Hf5TiCr2N8 (I4/mmm) was studied in PET-OMat-S (machine-learned potential), where its V/N equals 10.9 Å3/atom.
TaWCO (P3m1) was studied in MACE-MPA-0 (machine-learned potential), where its V/N equals 12.6 Å3/atom.
Within PET-MAD-S 1.6 (machine-learned potential), Cd2ZnTe3 (Cc) is found to have a V/N of 32.8 Å3/atom.
Within MACE-MPA-0 (machine-learned potential), Sr2TiRuO6 (P4/mmm) is found to have a V/N of 12.4 Å3/atom.
Within EAM (force field), Fe2Ni3 (Immm) is found to have a V/N of 11.2 Å3/atom.
Cd2Zn8Te3S3Se4 (Pm) was studied in PET-OMat-S (machine-learned potential), where its V/N equals 25.4 Å3/atom.
Within PBEsol, zinc-blende gallium monoarsenide is found to have a V/N of 22.7 Å3/atom. In experiments on it, the volume is 22.59 Å³/atom (diffraction).
Within r2SCAN, bismuth selenide iodide (Pnma) is found to have a V/N of 35.1 Å3/atom. Experimentally, BiSeI (Pnma) has a volume of 32.34 Å³/atom (293 K, diffraction).
AlBPN (I2_12_12_1) was studied in PBEsol, where its V/N equals 11.2 Å3/atom.
Within r2SCAN+D3(BJ), MgCd2ZnTe4 (I-4) is found to have a V/N of 32.5 Å3/atom.
wurtzite zinc monoselenide was studied in PBEsol, where its V/N equals 22.4 Å3/atom. When ZnSe (P63mc) is measured, the volume is 22.39 Å³/atom (diffraction).
vacancy-ordered double perovskite Cs2SnCl6 (Fm-3m) was studied in PET-OMat-S (machine-learned potential), where its V/N equals 34.6 Å3/atom. As measured, it has a volume of 30.97 Å³/atom (diffraction).
Within PBE, Tl3AsSe2S (Cm) is found to have a V/N of 31.1 Å3/atom.
AlGaSb2 (P-4m2) was studied in PBEsol, where its V/N equals 28.8 Å3/atom.
TaNbN2 (P-6m2) was studied in PBE, where its V/N equals 10.7 Å3/atom.
Within SevenNet-0 (machine-learned potential), HfW2TiO8 (P2/m) (remark: doubtful: it relaxed to a cell whose proportions differ from the given one's by over 8%) is found to have a V/N of 12.1 Å3/atom.